Calculated properties

BaSrIrH5 (space group P4/nmm, tetragonal) was studied in DFT-r2SCAN, where its density equals 5.85 g/cm3, its energy relative to competing phases equals 1 meV per atom and its cohesive energy per atom equals 3.52 eV per atom.

Within r2SCAN+rVV10, Rb2AsTe3 (space group C2/m, monoclinic) is found to have a theoretical E_g (direct) of 1.12 eV.

CrVF4 (space group C2/m, monoclinic) was studied in r2SCAN+U, where its largest atom-resolved magnetic moment equals 3.10 μ_B, its μ_0M equals 0.15 T and its magnetic energy difference ΔE = E_other − E_FM (lowest-energy other order) equals -0.6 meV per magnetic atom.

As measured, MnO (Fm-3m) has a volume of 10.99 Å³/atom (diffraction). manganous oxide (MnO) (space group P42/mnm, tetragonal) was studied in r2SCAN+U+rVV10, where its volume equals 13.8 Å^3/atom.